First-principles data

tetragonal Cu2HgSiS4 (I-42m), P = 6 GPa; LDA; calculated Eg (direct) 0.652 eV
In2AlP2As (Cm); LDA; calculated Eg (direct) 0.701 eV
BaIn2O4 (R-3m), +5.4% shear strain between [1-100] and [11-20]; mTASK; calculated Eg (direct) 2.856 eV [measured: unstrained BaIn2O4 (monoclinic, P21/c): band gap = 2.8 eV (powder, diffuse reflectance)]
monoclinic Ca4SbBr5 (C2/m), +3% [010] uniaxial strain; HSE06; calculated Eg (direct) 2.420 eV; direction-averaged hole mass mh (harmonic mean) 0.621 m_e; strain energy 3.731 meV/atom; stress along the uniaxial loading direction (positive for tension) 1.150 GPa
CsCl3 (R-3m); HSE06; calculated Eg (direct) 4.433 eV
MgBe4SSe4 (R3m), +3% biaxial strain in the (10-10) plane; evGW@r²SCAN; calculated Eg (direct) 4.116 eV
CaGa2Se2Te2 (Cccm), +2.4% biaxial strain in the (001) plane; B3LYP; calculated Eg (direct) 2.218 eV
Pb2ZrHfO6 (P4mm); LDA; calculated Eg (direct) 2.555 eV
tetragonal ordered Ba0.5Sr0.5Se0.75Te0.25 (I4/mmm), P = 6 GPa; HSE06; calculated Eg (direct) 2.297 eV
Mg2CdS2Te (Cmc21), +4.5% biaxial strain in the (001) plane, other dimensions held; r²SCANh; calculated Eg (direct) 2.912 eV
tetragonal Nb2CoIrSi2 (P-4m2); PBE0; calculated Eg (direct) 1.988 eV
LiMg2AlSe4 (I-4); HSE06; calculated Eg (direct) 3.655 eV; Hill shear modulus 18.93 GPa; Young's modulus E in the Hill approximation 49.81 GPa; second-order elastic constant C11 60.87 GPa; second-order elastic constant C12 38.49 GPa; second-order elastic constant C13 36.69 GPa
C3H3N7S3 (P-1); revPBE0; calculated Eg (direct) 2.479 eV
inverse perovskite Sr3GeO (Pnma), +2.4% uniaxial deformation along [010], cell otherwise fixed; PBEsol0 (remark: doubtful: the k-mesh, or the interpolation on it, may be too coarse); calculated Eg (direct) 1.381 eV
monoclinic MgCd3Zn2S6 (Cm); HSE06; calculated Eg (direct) 2.704 eV
Cs2H2Te (C2/c), -1% biaxial strain in the (010) plane; DD-r²SCANH; calculated Eg (direct) 4.818 eV
trigonal NaFeAlH6 (P312); LDA; calculated Eg (direct) 0.955 eV
orthorhombic CS2 (Pbcn), P = 2 GPa; rVV10; calculated Eg (direct) 2.345 eV
monoclinic Pb9Sb8S21 (C2/c), applied [100]–[010] shear of +1.12%; HSE06; calculated Eg (direct) 2.318 eV; strain energy 0.210 meV/atom; tangential stress 0.210 GPa [measured: unstrained Pb9Sb8S21 (semseyite, C2/c): band gap = 1.5 eV]
monoclinic ordered Ga0.5Al1.5NAs (Cm), -1.5% (010) biaxial strain, out-of-plane dimension fixed; HSE06; calculated Eg (direct) 0.901 eV
monoclinic Hf2ZrSnS8 (P2/m); HSE06; calculated Eg (direct) 1.499 eV
monoclinic C12Br8N4S2 (C2/m), constrained to the C12Cl8N4S2 lattice; HISS+SOC (remark: doubtful: the gap is so narrow that the bands may be crossed or inverted); calculated Eg (direct) 0.055 eV
monoclinic SrTiAs2O8 (C2/c); HSE06; calculated Eg (direct) 4.380 eV
PdPtSe2O6 (P-1), -2% uniaxial strain along [001]; B1WC; calculated Eg (direct) 2.656 eV